DFT results

Formula & Space group & Theory & Result & measured \\
\hline
Si$_2$O$_3$(SO$_4$) & #120 & HSE06 hybrid DFT & theoretical direct gap E$_g$^dir 7.35 eV; crystal density 2.05 g cm⁻³; E$_{compound}$ − E$_{competing}$ phases 13 meV/atom & - \\
NaLi$_3$BaTe$_3$ & #25 & DFT (PBEsol) & V/N 27.3 Å³ per atom & - \\
ZrCoInGa$_4$ & #123 & r2SCAN meta-GGA & K$_0$ 112 GPa & - \\
BiSI & #216 & HSE06 hybrid DFT & theoretical direct gap E$_g$^dir 2.79 eV & BiSI (Pnma): smallest direct gap 1.63 eV (room-temperature photoluminescence peak) \\
Ba2HfZrO6 & Fm-3m & DFT (PBE) & net magnetic moment μ 0.00 μ_B/atom & - \\
CuCo$_2$O$_3$ & #166 & r²SCAN+U & net magnetic moment μ 0.83 μ_B/atom & - \\
CaPdSn & #62 & the RPA on formation and cohesion (on PBEsol's orbitals) & cohesive energy in the random-phase approximation 3.53 eV atom⁻¹ & - \\
Ca2SeS & R-3m & r²SCAN+rVV10 & formation energy -2.40 eV atom⁻¹ & - \\